DFT results

## zinc-blende GaSb in F-43m, -1.5% biaxial strain in the (110) plane
M05 results
calculated band gap: 1.60 eV
measured: unstrained GaSb (F-43m): band gap 0.8 eV (80 K, optical absorption edge)

## AsGa2In4P5 in P3m1, trigonal
SCAN0 results
calculated band gap: 1.74 eV

## Co3IrNb2 in R-3m, rhombohedral, on the lattice of Zr2IrCo3
HSE06 results
calculated band gap: 0.00 eV

## AuNaSe2 in C2/m, monoclinic
vdW-DF results
remark: doubtful: it relaxed to a cell whose proportions differ from the given one's by over 8%
calculated band gap: 0.00 eV

## BaBiBrZn in R-3m, rhombohedral
HSE06 results
calculated band gap: 0.00 eV

## Br4I2K2Th in C2/m, monoclinic
RS-DDH results
calculated band gap: 6.15 eV

## bcc SF6 in Im-3m, at 2 GPa
HSE06+D3 results
calculated band gap: 9.37 eV

## GaMgO4Y in Imma, orthorhombic
HISS results
calculated band gap: 5.35 eV